{"formula": "magnesium tungsten nitride MgWN₂", "sg": "R-3m", "xc": "r2SCAN+rVV10", "density [g/cm³]": 10.02, "cohesive energy [eV/atom]": 5.78, "states at Fermi level [per eV per atom]": 0.305}
{"formula": "lithium chromium telluride LiCrTe₂", "sg": "P-3m1", "xc": "DFT (r2SCAN)", "density [g/cm³]": 5.54, "energy above competing phases [meV/atom]": -18, "cohesive energy [eV/atom]": 3.15}
{"formula": "dicopper tin trisulfide", "sg": "Cc", "xc": "r2SCAN+rVV10", "density [g/cm³]": 4.80, "energy above competing phases [meV/atom]": 21, "cohesive energy [eV/atom]": 3.92, "states at Fermi level [per eV per atom]": 0.01, "experiment": "density = 4.708 g/cm³ (monoclinic, X-ray density)"}
{"formula": "Au2 Hg3 Ir2 Pt1 Te6", "sg": "Cmcm", "xc": "DFT (r2SCAN)", "calculated band gap [eV]": 0.0}
{"formula": "Cu3 S2 Se2 Ta1", "sg": "Cmm2", "xc": "hybrid DFT (HSE06)", "calculated band gap [eV]": 2.7}
{"formula": "As1 Cs1 Ge1 Ni2 O7", "sg": "R-3", "case": "(0001)-oriented surface", "xc": "r2SCAN+U+rVV10", "surface energy [J/m2]": 0.2}
{"formula": "Ruddlesden–Popper NaLaTiO₄", "xc": "hybrid DFT (HSE06)", "calculated least direct gap [eV]": 4.37, "calculated band gap with spin-orbit coupling [eV]": 4.24}
{"formula": "TaNbC", "sg": "Pnma", "xc": "DFT (PBEsol)", "formation energy [eV/atom]": -0.6}
{"formula": "potassium niobium telluride KNbTe₂", "sg": "P6₃/mmc", "xc": "hybrid DFT (HSE06)", "calculated least direct gap [eV]": 1.07, "calculated band gap with spin-orbit coupling [eV]": 0.92}
{"formula": "iron cobalt silicide FeCoSi₂", "sg": "P2₁", "xc": "DFT (r2SCAN)", "net magnetic moment [μB/atom]": 0.3}
{"formula": "LiNbMoO6", "sg": "P-421m", "xc": "hybrid DFT (HSE06)", "calculated least direct gap [eV]": 3.57, "calculated band gap with spin-orbit coupling [eV]": 3.46}
{"formula": "zinc tin telluride Zn₂₆SnTe₂₇", "sg": "F-43m", "case": "no spin", "xc": "r2SCAN+rVV10", "density [g/cm³]": 5.63, "cohesive energy [eV/atom]": 2.60}
{"formula": "Ag1 Ba2 F2 Li1 Te2", "sg": "P-4m2", "xc": "hybrid DFT (HSE06)", "calculated least direct gap [eV]": 2.91, "calculated band gap with spin-orbit coupling [eV]": 2.66, "density [g/cm³]": 5.67, "energy above competing phases [meV/atom]": 21}
{"formula": "bismuth sodium titanate", "sg": "Amm2", "xc": "DFT (r2SCAN)", "formation energy [eV/atom]": -2.7}
{"formula": "CsHf8N10", "sg": "R3m", "xc": "r2SCAN+rVV10", "volume [Å³/atom]": 14}
{"formula": "rocksalt lead telluride", "sg": "Fm-3m", "xc": "DFT (r2SCAN)", "volume [Å³/atom]": 35, "experiment": "volume = 33.61 Å³/atom (298 K, diffraction)"}
{"formula": "cesium hafnium oxide Cs₂Hf₇O₁₅", "sg": "C2/m", "xc": "DFT (r2SCAN)", "volume [Å³/atom]": 18}
{"formula": "yttrium ruthenium germanide Y₂Ru₃Ge₅", "sg": "P4/mnc", "xc": "DFT (r2SCAN)", "volume [Å³/atom]": 17}
{"formula": "intermetallic V₄RuAu₂", "sg": "I4/mmm", "xc": "DFT (r2SCAN)", "formation energy [eV/atom]": -0.2}
{"formula": "ordered AgSn₀.₂₅Ge₀.₇₅PH₃I₂Br", "sg": "P1", "xc": "r2SCAN, without spin-orbit coupling, over all directions", "mean electron effective mass [m_e]": 0.47}
{"formula": "O1 Sb3 Zr5", "sg": "Pnma", "xc": "DFT (r2SCAN)", "shear modulus [GPa]": 33.2, "Young's modulus [GPa]": 90.7}
{"formula": "tetraindium tritelluride", "sg": "Pnnm", "xc": "r2SCAN+rVV10", "bulk modulus [GPa]": 31}
{"formula": "NaZr3O2N2", "sg": "P63/mmc", "xc": "DFT (r2SCAN)", "density [g/cm³]": 6.09, "energy above competing phases [meV/atom]": 49, "cohesive energy [eV/atom]": 6.52, "states at Fermi level [per eV per atom]": 0.39}
{"formula": "CuMnSe2", "sg": "I-42d", "case": "(110) surface", "xc": "DFT (r2SCAN)", "work function [eV]": 5.8}